C6H8N2O2S (P21/c): theory against experiment

Volume: calculated: rVV10 9.516 Å³/atom | expt.: 9.71 Å³/atom (150 K, diffraction)